{"formula": "ScInGa2O6", "sg": "R3, rhombohedral", "xc": "DFT-PBE", "calculated E_g^dir [eV]": 2.632}
{"formula": "CuBr", "sg": "Fm-3m", "experiment": "CuBr (F-43m): volume = 23.03 Å³/atom (diffraction)", "xc": "GFN1-xTB (tight binding)", "average volume per atom [Å³ per atom]": 20}
{"formula": "RbLaSn2O6", "sg": "P4/mmm", "xc": "HSE06@PBE", "calculated E_g^dir [eV]": 3.510}
{"formula": "ScInN2", "sg": "C2/m, monoclinic", "case": "under biaxial strain of +3% in the (001) plane, other dimensions fixed", "xc": "DFT-PBEsol", "hole eff. mass (directional harmonic avg.) [m_0]": 0.594, "mean in-plane stress σ_∥ (positive = tensile) [GPa]": 11.52}
{"formula": "Ge3HfNb2O9", "sg": "P4mm, tetragonal", "xc": "rVV10", "electronic density of states near the Fermi level (within about 0.4 eV) [states/eV per atom]": 0.244}
{"formula": "CrVO4-type PVO4", "sg": "Cmcm", "case": "spins ferromagnetic", "xc": "hybrid DFT (HSE06)", "calculated band gap [eV]": 2.9}
{"formula": "Mg4SnSiO8", "sg": "F-43m", "case": "+1.5% biaxial strain in the (001) plane", "xc": "PBE+D3(BJ)", "CBM effective mass [m_0]": 0.32}
{"formula": "wurtzite InP", "experiment": "InP (P63mc): hole mass = 0.81 m_e (nanostructure, along c, magneto-photoluminescence up to 29 T)", "xc": "PBE+D3", "hole eff. mass (directional harmonic avg.) [m_0]": 0.155}
{"formula": "AuInHf2O6", "sg": "P4/mmm, tetragonal", "xc": "SevenNet-l3i5 (machine-learned potential)", "remark": "without LO-TO splitting", "ω_max(Γ) [cm^-1]": 714}
{"formula": "KLaTi2O6", "sg": "Pmm2, orthorhombic", "xc": "SevenNet-0 (machine-learned potential)", "bulk modulus [GPa]": 112}
{"formula": "MoReS4", "sg": "P-6m2, hexagonal", "case": "at 2 GPa", "xc": "rev-vdW-DF2", "electronic density of states near the Fermi level (within about 0.2 eV) [states/eV per atom]": 0.505}
{"formula": "InGaAl2N4", "sg": "Cm, monoclinic", "case": "+4.5% axial strain in the [001] direction", "xc": "DFT-PBE", "strain energy per atom [meV/atom]": 18.35, "uniaxial stress σ (positive in tension) [GPa]": 10.84}
{"formula": "ScGa2AlO6", "sg": "R3, rhombohedral", "xc": "AM05", "calculated band gap [eV]": 3.8}
{"formula": "TiSiC2", "sg": "P3m1, trigonal", "xc": "DFT-PBEsol", "frequency of the lowest Γ-point optical mode (negative values denote imaginary frequencies) [cm^-1]": 200.3}
{"formula": "LaScAl2N4", "sg": "R-3m", "xc": "DFT-PBEsol", "remark": "doubtful", "electronic density of states near the Fermi level (within about 0.2 eV) [states/eV per atom]": 0.093}
{"formula": "Ba2LaTaO6", "sg": "R-3, rhombohedral", "case": "+1% equibiaxial strain in (0001)", "xc": "SevenNet-l3i5 (machine-learned potential)", "strain energy per atom [meV/atom]": 2.100, "mean in-plane stress σ_∥ (positive = tensile) [GPa]": 2.028}